Computed values

Mo (Im-3m); optB86b-vdW; cell volume per atom 16 Å3/atom; vs experimental value: volume 15.59 Å³/atom (diffraction)
AlB3P4 (Imm2); PET-MAD-S 1.6+D3(BJ) (machine-learned potential) (remark: doubtful: it relaxed to a cell whose proportions differ from the given one's by over 8%); cell volume per atom 19 Å3/atom
Co2PdPtNi2 (P3m1), +1.6% uniaxial strain along [0001]; PBEsol; cell volume per atom 12 Å3/atom
ClLaO (P4/nmm); PET-OMat-S (machine-learned potential); cell volume per atom 20 Å3/atom; vs experimental value: volume 19.47 Å³/atom (293 K, diffraction)
ordered AlP0.5As0.5 (R3m); MACE-MPA-0 (machine-learned potential); cell volume per atom 22 Å3/atom
zinc blende SZn, -0.75% uniaxial strain along [111]; Stillinger-Weber (force field); cell volume per atom 20 Å3/atom; vs experimental value: unstrained SZn (F-43m): volume 20.51 Å³/atom (diffraction)
cubic O3PbTi (Pm-3m); r2SCAN; cell volume per atom 12 Å3/atom; vs experimental value: O3PbTi (P4mm): volume 12.62 Å³/atom (298 K, diffraction)
low-temperature 4H-MnO3Sr, +3% biaxial strain in the (001) plane; PBEsol (remark: not the ground state); cell volume per atom 12 Å3/atom; vs experimental value: unstrained MnO3Sr (P63/mmc): volume 11.64 Å³/atom (diffraction)